Q: What does DD-RSH-CAM give for CsK2RbAu2P2 (Pm) (-1% biaxial strain in the (001) plane)?
A: The calculated energy gap is 1.92 eV.

Q: What does HSE give for BaZnO₂ (Cmcm, no. 63) (biaxially strained by +1% in the (010) plane)?
A: The calculated energy gap is 3.83 eV.

Q: What does r²SCAN give for ScZnAlO4 (R3m) (-1.2% uniaxial strain along [0001])?
A: The calculated energy gap is 3.87 eV.

Task: estimate the HSEsol result for MgYCo₄ (F4̄3m, no. 216).
Answer: calculated energy gap 0.00 eV

Task: estimate the vdW-DF3-opt1 result for Ti₂Mo₂Se₅Te₃ (P3m1, no. 156) (biaxially strained by +3% in the (0001) plane).
Answer: calculated energy gap 0.00 eV

Q: What does HSE give for Zn₃PdAg (C2/c, no. 15)?
A: The calculated energy gap is 0.00 eV.

Task: estimate the PBEsol+SOC result for BaZn3Si (R3m) (on the lattice of BaAu3Si).
Answer: calculated energy gap 0.00 eV

Q: What does HSE give for TlAlS2 (I-4m2)?
A: The calculated energy gap is 2.32 eV.

Task: estimate the evGW0@r2SCAN result for CdBr₃ (C2, no. 5).
Answer: calculated energy gap 5.08 eV

Task: estimate the PBEsol+D3 result for BSe (R3̄m, no. 166) (biaxially strained by -0.8% in the (0001) plane) (remark: doubtful: the cell may not be fully relaxed).
Answer: calculated energy gap 1.58 eV

Q: What does r²SCAN give for MgCdZn₄Se₂Te₄ (C222, no. 21) (strained +2.4% in shear between [100] and [010])?
A: The calculated energy gap is 1.62 eV.

Task: estimate the HISS result for In4Sb3P (Cm) (+2% uniaxial strain along [001], other dimensions held).
Answer: calculated energy gap 0.26 eV

Q: What does r²SCAN give for Cu₂GeSe₃ (Cc, no. 9) (remark: doubtful: the gap is so narrow that the bands may be crossed or inverted)?
A: The calculated energy gap is 0.07 eV.
Experiment gives it a band gap of 0.81 eV (300 K, optical absorption edge).

Q: What does HSE give for ordered Sc₀.₈Ga₀.₂N (Immm, no. 71)?
A: The calculated energy gap is 1.46 eV.

Task: estimate the r²SCAN result for Sr2MgZn (P4/mmm).
Answer: calculated energy gap 0.00 eV

Q: What does HSE give for NbCo (Pmma, no. 51)?
A: The calculated energy gap is 0.00 eV.

Task: estimate the r2SCAN+SOC result for Ga₂Al₂P₃As (P3m1, no. 156) (with the lattice vectors of Ga₂Al₂P₃Sb).
Answer: calculated energy gap 1.27 eV

Q: What does vdW-DF3-opt1 give for CsMg₄PAs₂ (P4/mmm, no. 123) (biaxially strained by -2% in the (100) plane)?
A: The calculated energy gap is 1.11 eV.

Q: What does GW (G0W0@r2SCAN) give for Ti3GeO8 (Pmmm) (on the lattice of Sn3GeO8)?
A: The calculated energy gap is 2.19 eV.

Q: What does HSE06+D3(BJ) give for ZnS₂C₂O₆F₆ (R3̄, no. 148)?
A: The calculated energy gap is 8.13 eV.

Q: What does r²SCAN give for ordered HgS₀.₂₅Se₀.₇₅ (P3m1, no. 156)?
A: The calculated energy gap is 0.00 eV.

Task: estimate the r²SCAN result for RuMo5Al2 (P-4m2).
Answer: calculated energy gap 0.00 eV

Q: What does B3PW91 give for CdGePAs (I2₁2₁2₁, no. 24)?
A: The calculated energy gap is 1.32 eV.

Q: What does PBE0 give for LuBiO₃ (R3̄, no. 148) (under an applied pressure of 2 GPa)?
A: The calculated energy gap is 4.32 eV.

Q: What does r²SCAN give for Al₃BAs₃Sb (P3m1, no. 156) (with the lattice vectors of Al₃BP₃Sb)?
A: The calculated energy gap is 0.00 eV.

Task: estimate the MS0 result for ZnAg6Al (P-6m2).
Answer: calculated energy gap 0.00 eV

Q: What does DFT-LDA give for TiSi₄C₅ (P3m1, no. 156)?
A: The calculated energy gap is 1.16 eV.

Q: What does DSH give for Li₂Al₂SSe₃ (C2, no. 5)?
A: The calculated energy gap is 4.88 eV.

Task: estimate the DFT-LDA result for GaAl₃PAs₃ (Amm2, no. 38).
Answer: calculated energy gap 1.14 eV

Q: What does vdW-DF2 give for B2PSb (I-42d) (on the lattice of B2PAs)?
A: The calculated energy gap is 1.29 eV.

Task: estimate the HSE result for Mg₂CdBN₃ (P6₃/mmc, no. 194).
Answer: calculated energy gap 0.70 eV

Q: What does HISS give for double perovskite Ba₂ScNbO₆ (Fm3̄m, no. 225)?
A: The calculated energy gap is 4.98 eV.